Calculated properties

compound & space group & lab value & functional & result \\
\hline
monoclinic strontium cobalt tungstate & - & ordered moment 2.35 μB (powder, for Co, 4 K, neutron diffraction) & PBE+U & largest atomic spin magnetic moment 2.740 μB \\
FePdNi$_{6}$ & P4/mmm & - & EAM (force field) & average volume per atom 11.5 Å3/atom \\